Formula & Space group & Functional & Remark & Result & experiment \\
\hline
Y7Au2Te2 & Imm2, #44 & PBE & - & volume 28.3 Å3/atom & - \\
MnIr2 & P4/mmm, #123 & r2SCAN & - & calculated bandgap 0.00 eV & - \\
Sc2Se3 (scandium(III) selenide) & C2/m, #12 & r2SCAN+rVV10 & - & volumetric mass density 4.57 g/cm³; energy relative to the most stable decomposition products -97 meV per atom; cohesive energy (E_coh) 5.28 eV atom⁻¹ & Sc2Se3 (Fddd): cohesive energy = 4.91 eV per atom (heats of formation); Sc2Se3 (Sc2S3 type, orthorhombic, Fddd): density = 4.55 g/cm³ (298 K) \\
CsRaBiThO6 & P4/nmm, #129 & r2SCAN & - & volume 17.3 Å3/atom & - \\
IrSeI & F-43m, #216 & r2SCAN & - & volume 27.4 Å3/atom & - \\
PdPt3S4 & Pmmm, #47 & HSEsol & - & net magnetic moment μ 0.00 Bohr magnetons per atom & - \\
Pd2ZrIn & Fm-3m & r2SCAN & - & compression modulus 152 GPa & - \\
BaWO4 (barium tungstate) & I-42m, #121 & r2SCAN & - & volume 18.8 Å3/atom & - \\
USbS & P4/nmm, #129 & r2SCAN & the magnetic order is undecided & largest site-resolved magnetic moment 2.54 μ_B; volume magnetization μ0M 0.44 T; Fermi-level spin polarization magnitude 72 %; min(E_non-FM) − EFM 1 meV per magnetic atom & - \\
NaZnAs & P6_3/mmc, #194 & r2SCAN+rVV10 & - & volumetric mass density 4.26 g/cm³; energy relative to the most stable decomposition products 10 meV per atom; cohesive energy (E_coh) 2.48 eV atom⁻¹ & - \\
KAu(CN)2 & R-3m, #166 & r2SCAN & - & volume 20.1 Å3/atom & KAu(CN)2 (R-3): volume = 22.41 Å³/atom (diffraction) \\
NaV7O8 & Fmm2, #42 & r2SCAN & - & volumetric mass density 5.33 g/cm³; cohesive energy (E_coh) 5.80 eV atom⁻¹ & - \\